{"formula": "TaMo3Se8", "sg": "P-6m2", "case": "+1.6% biaxial strain in the (0001) plane, other dimensions held", "xc": "PBE+D3(BJ)", "energy relative to the unstrained structure [meV per atom]": 6.492, "average of the two in-plane principal stresses (tension taken as positive) [GPa]": 3.320}
{"formula": "Zr2Mo2C3Si", "sg": "P6_3mc, No. 186", "case": "-3% strain along [0001], no Poisson relaxation", "xc": "GGA-PBEsol", "electronic DOS in a window of about ±0.4 eV centered on the Fermi energy [states/eV per atom]": 0.345, "energy relative to the unstrained structure [meV per atom]": 14.22, "longitudinal stress in uniaxial tension (+) or compression (−) [GPa]": -12.23}
{"formula": "Sr2ZrPbO6", "sg": "Amm2, No. 38", "case": "pressure: 2 GPa", "xc": "PET-OMat-S (machine-learned potential)", "atomic volume [Å³/atom]": 15.0}
{"formula": "cubic perovskite BaRuO3", "sg": "Pm-3m, No. 221", "xc": "GGA-PBEsol", "remark": "doubtful", "total magnetic moment per atom [μB per atom]": 0.25, "measured": "saturation moment per atom 0.16 μB (3C cubic perovskite)"}
{"formula": "Sr2TiRuO6", "sg": "P4/mmm, No. 123", "case": "pressure: 2 GPa", "xc": "GGA-PBE", "volume change [%]": -1.124}
{"formula": "WMoCuAl5", "sg": "P4/mmm, No. 123", "case": "+1.5% (110) biaxial strain", "xc": "GGA-PBE", "atomic volume [Å³/atom]": 15.2}
{"formula": "NiAs-type NbS", "sg": "P63/mmc", "case": "+2% biaxial strain in the (0001) plane", "xc": "GGA-PBEsol", "remark": "without LO-TO splitting", "highest-frequency Γ mode without LO–TO splitting [cm⁻¹]": 388}
{"formula": "fluorite-type Al2Cu", "xc": "GGA-PBEsol", "remark": "without LO-TO splitting", "highest-frequency Γ mode without LO–TO splitting [cm⁻¹]": 288}
{"formula": "MgFeF4", "sg": "Cmmm, No. 65", "xc": "PET-OMat-S (machine-learned potential)", "G_VRH [GPa]": 38.26, "Hill Young's modulus EH [GPa]": 100.9}
{"formula": "ordered Sn0.5Si0.5O2", "sg": "Cmmm, No. 65", "case": "-3% (001) biaxial strain", "xc": "rigid-ion Morse (force field)", "energy relative to the unstrained structure [meV per atom]": 29.38, "average of the two in-plane principal stresses (tension taken as positive) [GPa]": -16.06}
{"formula": "Sr2TiNbO6", "sg": "P4/mmm, No. 123", "case": "-3% (001) biaxial strain", "xc": "r2SCAN meta-GGA", "lowest ω_opt(Γ) (< 0 if imaginary) [cm⁻¹]": -148.7}
{"formula": "LiCH3Se3", "sg": "Pna2_1, No. 33", "xc": "r2SCAN+D4", "remark": "doubtful", "hole eff. mass (directional harmonic avg.) [m_0]": 2.384}
{"formula": "YScNb2O8", "sg": "P2, No. 3", "case": "+1.5% equibiaxial strain in (001), other strain components zero", "xc": "GGA-PBEsol", "mean NN distance [angstrom]": 1.959, "shortest Y–neighbor distance in the first coordination shell [angstrom]": 2.220, "maximum first-shell Y–neighbour separation r_max [angstrom]": 2.644}
{"formula": "NbN", "sg": "Fm-3m, No. 225", "xc": "GGA-PBEsol", "atomic volume [Å³/atom]": 10.5, "measured": "volume 10.47 Å³/atom (diffraction)"}
{"formula": "Sc2In3GaN6", "sg": "Cm, No. 8", "case": "+1.2% (001) biaxial strain", "xc": "DFT-LDA", "electron band mass [m_0]": 0.19}
{"formula": "Ti2VS2Se4", "sg": "P3m1, No. 156", "xc": "DFT-LDA", "total magnetic moment per atom [μB per atom]": 0.08}
{"formula": "ordered ZnSe0.5Te0.5", "sg": "R3m, No. 160", "xc": "DFT-LDA", "atomic volume [Å³/atom]": 24.6}
{"formula": "monoclinic CuF2", "case": "uniaxial [001] strain of -1.5%", "xc": "MACE-MPA-0 (machine-learned potential)", "remark": "not the ground state", "atomic volume [Å³/atom]": 12.3, "measured": "unstrained CuF2 (P21/c): volume 11.57 Å³/atom (diffraction)"}
{"formula": "Ru2NbCN2", "sg": "Pm, No. 6", "xc": "MACE-MPA-0 (machine-learned potential)", "E_f [eV per atom]": 0.01}
{"formula": "ordered Ga0.5Al0.5Sb", "sg": "P-4m2, No. 115", "case": "-3% equibiaxial strain in (001), other strain components zero", "xc": "GGA-PBE", "remark": "without LO-TO splitting", "highest-frequency Γ mode without LO–TO splitting [cm⁻¹]": 339}
{"formula": "ordered Ge0.875Si0.125", "sg": "C2/m, No. 12", "case": "+0.5% (001) biaxial strain", "xc": "PET-OMAD-S (machine-learned potential)", "atomic volume [Å³/atom]": 22.5}
{"formula": "WSe2", "case": "freestanding sheet", "xc": "SevenNet-0 (machine-learned potential)", "remark": "without LO-TO splitting", "highest-frequency Γ mode without LO–TO splitting [cm⁻¹]": 292}
{"formula": "ordered Sr0.5Ca0.5SnO3", "sg": "P4/mmm, No. 123", "xc": "rSCAN", "electron band mass [m_0]": 0.24}
{"formula": "InAl2P2As", "sg": "P3m1", "xc": "DFT-LDA", "hole eff. mass (directional harmonic avg.) [m_0]": 0.218}
{"formula": "Ge2Sb2S5", "sg": "Cm, No. 8", "case": "+2% (001) biaxial strain", "xc": "MACE-MPA-0 (machine-learned potential)", "atomic volume [Å³/atom]": 25.7}
{"formula": "Ba2FeTaO6", "sg": "P4/mmm, No. 123", "case": "+1.5% (001) biaxial strain", "xc": "GGA-PBE", "remark": "not the ground state", "total magnetic moment per atom [μB per atom]": 0.43}
{"formula": "RhCd2", "sg": "P4/mmm, No. 123", "case": "+0.8% (001) biaxial strain", "xc": "GGA-PBEsol", "electronic DOS in a window of about ±0.2 eV centered on the Fermi energy [states/eV per atom]": 0.380, "average vF [10⁵ m/s]": 7.148, "energy relative to the unstrained structure [meV per atom]": 0.888, "average of the two in-plane principal stresses (tension taken as positive) [GPa]": 1.158}
{"formula": "ordered Sc0.5In0.5N", "sg": "R-3m, No. 166", "xc": "GGA-PBE", "electron band mass [m_0]": 0.71}
{"formula": "InPbTe2", "sg": "P4/mmm, No. 123", "xc": "r2SCAN meta-GGA", "atomic volume [Å³/atom]": 32.8}
{"formula": "demicheleite-(Cl) (BiSCl)", "sg": "Pnma, No. 62", "case": "-1.5% (001) biaxial strain", "xc": "PET-OMat-S+D3(BJ) (machine-learned potential)", "atomic volume [Å³/atom]": 25.1, "measured": "unstrained BiSCl (Pnma): volume 25.79 Å³/atom (diffraction)"}
{"formula": "InScO3", "sg": "P6_3/mmc, No. 194", "xc": "PW91", "E_f [eV per atom]": -2.59}
{"formula": "Ba2LaLi3O7", "sg": "Pmmm", "xc": "PET-OMat-S (machine-learned potential)", "lowest ω_opt(Γ) (< 0 if imaginary) [cm⁻¹]": -144.8}